Q: What does r²SCAN+SOC give for rocksaline MgMoN2?
A: The calculated widest gap in the density of states around EF is 0.827 eV and the calculated energy gap between occupied and unoccupied states is 0.827 eV.

Q: What does DD-r²SCANH give for K2NaNbO4 (I-4)?
A: The calculated widest gap in the density of states around EF is 7.690 eV and the calculated energy gap between occupied and unoccupied states is 7.690 eV.

As measured, AlAs (F-43m) has a band gap of 2.16 eV.
Q: What does DD-RSH-CAM give for AlAs?
A: The calculated widest gap in the density of states around EF is 2.268 eV and the calculated energy gap between occupied and unoccupied states is 2.268 eV.

Task: estimate the M06-SX result for Ru on the Mo site in CuMoO4-III (1/4 substitution) (remark: not the ground state; doubtful).
Answer: calculated widest gap in the density of states around EF 2.079 eV, calculated energy gap between occupied and unoccupied states 2.079 eV, net spin magnetization integrated over the cell 2 μB and maximum site-projected spin moment 1.291 μB

Task: estimate the HSE06 result for S on the O site (site 5 of 8) in ordered Mg0.125Cd0.125Zn0.75O (Pm) (1/16 substitution).
Answer: calculated widest gap in the density of states around EF 2.161 eV and calculated energy gap between occupied and unoccupied states 2.161 eV

Measurements on undoped YTaO4 (C2/c) find a band gap of 5.0 eV (transmittance).
Q: What does HISS give for Te on the Ta site in M-type YTaO4 (1/4 substitution) (remark: doubtful)?
A: The calculated widest gap in the density of states around EF is 2.453 eV.

As measured, Ga2Te5 (I4/m) has a smallest direct gap of 1.36 eV (film, optical absorption corrected for scattering).
Task: estimate the HSE06 result for Ga2Te5 (I4/m).
Answer: calculated widest gap in the density of states around EF 1.630 eV and calculated energy gap between occupied and unoccupied states 1.630 eV

Q: What does rVV10 give for Zn on the Mo site in ZrMo2O8 (P-3m1) (25% Zn doping)?
A: The calculated widest gap in the density of states around EF is 1.988 eV and the calculated energy gap between occupied and unoccupied states is 0.000 eV.

Q: What does HSE06 give for neutral interstitial Na in Na3PuO4 (Fmmm) (supercell of 32 atoms)?
A: The calculated widest gap in the density of states around EF is 0.816 eV, the calculated energy gap between occupied and unoccupied states is 0.579 eV, the net spin magnetization integrated over the cell is 13 μB and the maximum site-projected spin moment is 3.765 μB.

Q: What does HSE06 give for a neutral Te vacancy in ordered Cd0.75Zn0.25Se0.75Te0.25 (R3m) (supercell of 32 atoms)?
A: The calculated widest gap in the density of states around EF is 2.044 eV and the calculated energy gap between occupied and unoccupied states is 2.044 eV.

Q: What does RS-DDH give for Ga6NP5 (C222)?
A: The calculated widest gap in the density of states around EF is 1.522 eV and the calculated energy gap between occupied and unoccupied states is 1.522 eV.

Task: estimate the DSH result for Ge on the Al site in MgAl2O4 spinel (Fd-3m) (1/16 substitution).
Answer: calculated widest gap in the density of states around EF 4.771 eV, calculated energy gap between occupied and unoccupied states 2.817 eV, net spin magnetization integrated over the cell 1 μB and maximum site-projected spin moment 0.302 μB

Q: What does r2SCAN give for Nb substituting for Sn in AgInSnTe4 (I-4) (1 in 5)?
A: The calculated widest gap in the density of states around EF is 0.461 eV and the calculated energy gap between occupied and unoccupied states is 0.461 eV.

Q: What does SCAN+rVV10 give for the neutral O interstitial in ordered Sc0.125Ga0.5Al0.375N (Cm) (supercell of 32 atoms)?
A: The calculated widest gap in the density of states around EF is 3.149 eV and the calculated energy gap between occupied and unoccupied states is 3.149 eV.

Experimentally, In2O3 (R-3c) has an optical gap of 3.7 eV (corundum (α)).
Task: estimate the DD-r²SCANH result for rhombohedral In2O3.
Answer: calculated widest gap in the density of states around EF 3.634 eV and calculated energy gap between occupied and unoccupied states 3.634 eV

Task: estimate the HSE12 result for Br substituting for I (2-fold site) in a sheet of ScOI (25% Br).
Answer: calculated widest gap in the density of states around EF 3.459 eV and calculated energy gap between occupied and unoccupied states 3.459 eV

Task: estimate the DD-RSH-CAM result for the neutral Li interstitial in LaZr2NbO8 (I-4) (supercell of 24 atoms).
Answer: calculated widest gap in the density of states around EF 4.087 eV, calculated energy gap between occupied and unoccupied states 0.000 eV, net spin magnetization integrated over the cell 1 μB and maximum site-projected spin moment 0.383 μB

In the lab, undoped GaN (2H, P63mc) shows a band gap of 3.39 eV (direct).
Q: What does HSE06 give for Co on the Ga site in NaCl-type GaN (12.5% Co doping)?
A: The calculated widest gap in the density of states around EF is 1.542 eV and the calculated energy gap between occupied and unoccupied states is 1.542 eV.

Q: What does r²SCAN+rVV10 give for SrB2MnO6 (R-3)?
A: The calculated widest gap in the density of states around EF is 2.493 eV and the calculated energy gap between occupied and unoccupied states is 2.493 eV.

Q: What does PBEsol give for Zn on the Cd site in ordered Mg0.75Cd0.25Se (P-43m) (1/8 substitution)?
A: The calculated widest gap in the density of states around EF is 1.944 eV and the calculated energy gap between occupied and unoccupied states is 1.944 eV.

Q: What does TM give for B on the Ge site in ZnGePAs (I2_12_12_1) (1/8 substitution)?
A: The calculated widest gap in the density of states around EF is 1.026 eV and the calculated energy gap between occupied and unoccupied states is 0.000 eV.

Task: estimate the r²SCANh result for In on the Al site (site 2 of 2) in ordered Ga0.5Al0.5P0.125As0.875 (R3) (1/8 substitution).
Answer: calculated widest gap in the density of states around EF 0.704 eV and calculated energy gap between occupied and unoccupied states 0.704 eV

Q: What does PBEsol0 give for neutral interstitial Sr in Li2SrSe2 (P-3m1) (supercell of 30 atoms)?
A: The calculated widest gap in the density of states around EF is 3.574 eV and the calculated energy gap between occupied and unoccupied states is 0.000 eV.

Measurements on AgHgPS4 (Pc) find a band gap of 2.63 eV (optical band gap).
Task: estimate the LDA result for AgHgPS4 (Pc).
Answer: calculated widest gap in the density of states around EF 1.298 eV and calculated energy gap between occupied and unoccupied states 1.298 eV